Simulation summary

## 2H-ZnSe, uniaxially strained by -1.5% along [11-20]
SOGGA11 results
mean atomic volume: 24.0 Å³ per atom
observed: unstrained ZnSe (P63mc): volume = 22.39 Å³/atom (diffraction)

## Ta5Au7 in C2/m, in the unit cell of V5Au7
DFT-r2SCAN results
calculated energy band gap: 0.00 eV

## CaSn2Bi2 in R-3m
DFT-r2SCAN results
E_form: -0.31 eV atom⁻¹

## SrHfO3 in Cmcm, +2% uniaxial strain along [100], other dimensions held
DFT-r2SCAN results
me*: 0.55 mₑ

## CO2 in P42/mnm, at 1 GPa
r2SCAN+D3(BJ) results
lowest Γ-point phonon frequency excluding acoustic modes (imaginary reported as negative): 118.3 cm-1

## Mg3ZnGe2Si2O12 in P1
DFT-PBEsol results
me*: 0.39 mₑ

## Li6UO6 in R-3m, +3% biaxial strain parallel to (0001), zero out-of-plane strain
DFT-HSE06 results
calculated min. direct gap: 4.039 eV

## InGa3P2As2 in P3m1
DFT-HSE06 results
calculated min. direct gap: 1.373 eV

## Mg4Ta2Pd3Ir3 in P4/mmm
optPBE-vdW results
K0: 132 GPa

## C6F6 in P21/c
rVV10 results
me*: 0.67 mₑ

## LiSr2CuO4 in P4/mmm, in the unit cell of LiSr2AgO4
DFT-PBEsol results
mean nearest-neighbour (NN) spacing: 2.102 Å
Cu-site bond length averaged over the 4 nearest neighbours: 1.887 Å

## BiSeCl in P21/m
DFT (LDA) results
E_form: -0.76 eV atom⁻¹

## Mn3P in I-4, uniaxially strained by +1.6% along [001], zero transverse strain
DFT-r2SCAN results
remark: doubtful
strain-induced change in total energy: 2.256 meV per atom
uniaxial stress (tension positive): 3.439 GPa

## Sn2TaSe4Te2 in P3m1
r2SCAN+rVV10 results
E_form: -0.23 eV atom⁻¹

## Co3Ni in P63/mmc
optB88-vdW results
mean density of states in a window of roughly ±0.2 eV centred on EF: 0.680 states/eV per atom
spin polarization P close to the Fermi level: -54.48 %
highest spin moment of any atom: 1.571 Bohr magnetons

## Hf2Pb2C in R-3m
DFT-HSE06 results
calculated energy band gap: 0.00 eV

## Pb3Cd2Se2Te3 in R3m
DFT-r2SCAN results
directionally averaged hole effective mass (harmonic mean): 0.647 mₑ

## Pb5Sn2Se7 in Immm, Immm atomic arrangement with 29% mixed pairs
DFT-r2SCAN results
total energy minus that of the Immm configuration in which 43% of pairs are unlike: -0.166 meV per atom

## Ga2Al4P3Sb3 in P-4m2, -3.6% biaxial strain parallel to (001), zero out-of-plane strain
DFT-HSE06 results
calculated energy band gap: 0.91 eV

## SrCoCuGe2 in I-4m2
DFT-r2SCAN results
mean density of states in a window of roughly ±0.2 eV centred on EF: 0.392 states/eV per atom
spin polarization P close to the Fermi level: -9.32 %
highest spin moment of any atom: 1.615 Bohr magnetons

## Mo3Ru3Ga2 in R3m
PET-MAD-S 1.6 (machine-learned potential) results
lowest Γ-point phonon frequency excluding acoustic modes (imaginary reported as negative): 113.2 cm-1

## VPt3Zn2 in P4/mmm, +0.8% equibiaxial strain in (001)
SevenNet-l3i5 (machine-learned potential) results
strain-induced change in total energy: 1.219 meV per atom
direction-averaged in-plane stress σip (positive for tension): 1.670 GPa

## Sr2CuFeO3Se in P4/nmm
optPBE-vdW results
magnetic moment per atom: 0.53 Bohr magnetons per atom

## GaBr2 in C2/m, P = 1.5 GPa
DD-PBE0 results
calculated energy band gap: 3.81 eV